At the DFT-r2SCAN level, Cd2SSe (R-3m) shows an average volume per atom of 21.7 Å³/atom.
According to rev-vdW-DF2, VTiHfSe6 (Cm) (uniaxially strained by +3% along [010]) has an average volume per atom of 22.4 Å³/atom.
According to HSE06+D3(BJ), C2N4O4S3 (C2/c) (at 3 GPa) has an average volume per atom of 13.1 Å³/atom. In the lab, C2N4O4S3 (C2/c) at ambient pressure shows a volume of 15.61 Å³/atom (293 K, diffraction).
At the DFT-r2SCAN level, SnZnCu2Se2Te2 (C2) (uniaxially strained by +2.25% along [001]) shows an average volume per atom of 25.9 Å³/atom.
At the DFT-HSE06 level, GaRhIrTi (I-4m2) shows an average volume per atom of 14.1 Å³/atom.
According to DFT-r2SCAN, ZnPtHfMg (P42/mmc) ((001) in-plane biaxial strain of +1.2%) has an average volume per atom of 17.1 Å³/atom.
At the DFT-r2SCAN level, AlRbP (C2/m) (uniaxially strained by -0.8% along [010]) shows an average volume per atom of 25.8 Å³/atom.
At the DFT-PBEsol level, Ru3Mo2 (P3m1) (uniaxially strained by +0.75% along [0001]) shows an average volume per atom of 14.2 Å³/atom.
According to GFN1-xTB (tight binding), In4Ga2AlP7 (R3m) (-0.5% uniaxial strain along [1-100]) has an average volume per atom of 24.2 Å³/atom.
According to DFT-PBEsol, LaYScGaC (Pmmm) (-0.8% biaxial strain in the (001) plane) has an average volume per atom of 21.8 Å³/atom.
At the DFT-HSE06 level, Li2InAsI6 (R-3) shows an average volume per atom of 37.6 Å³/atom.
At the DFT-HSE06 level, RhTa (P21/m) shows an average volume per atom of 15.7 Å³/atom.
According to DFT-r2SCAN, FeKSe2 (C2/c) ((001) in-plane biaxial strain of +1.5%) has an average volume per atom of 28.7 Å³/atom.
At the N12 level, AlIrTiMg (F-43m) shows an average volume per atom of 14.8 Å³/atom.
At the DFT-PBEsol level, AlNiCo2 (Fm-3m) shows an average volume per atom of 10.9 Å³/atom.
According to DFT-HSE06, AsTe (Fm-3m) (uniaxially strained by +0.5% along [001]) has an average volume per atom of 25.2 Å³/atom.
According to DFT-r2SCAN, CaIr2In9 (P6/mmm) has an average volume per atom of 24.1 Å³/atom.
At the DFT-r2SCAN level, CdHg3PbSe5 (Imm2) shows an average volume per atom of 31.4 Å³/atom.
According to DFT-PBEsol, Nb2ScLuSi2 (Ima2) has an average volume per atom of 18.6 Å³/atom.
At the MACE-MPA-0 (machine-learned potential) level, AlCo2Mn (P4/mmm) shows an average volume per atom of 11.7 Å³/atom.
At the DFT-HSE06 level, Li2MgSnTe4 (I-4) shows an average volume per atom of 32.9 Å³/atom.
At the DFT-PBEsol level, VPd5Te (P4/mmm) (+1.5% uniaxial strain along [001]) shows an average volume per atom of 16.5 Å³/atom.
At the DFT-PBEsol level, Sb2O5 (Cmmm) shows an average volume per atom of 13.9 Å³/atom. Measurements on Sb2O5 (C2/c) find a volume of 11.37 Å³/atom (diffraction).
According to SevenNet-l3i5 (machine-learned potential), Hf3ZrO8 (P-4m2) (-1% biaxial strain in the (001) plane) has an average volume per atom of 11.2 Å³/atom.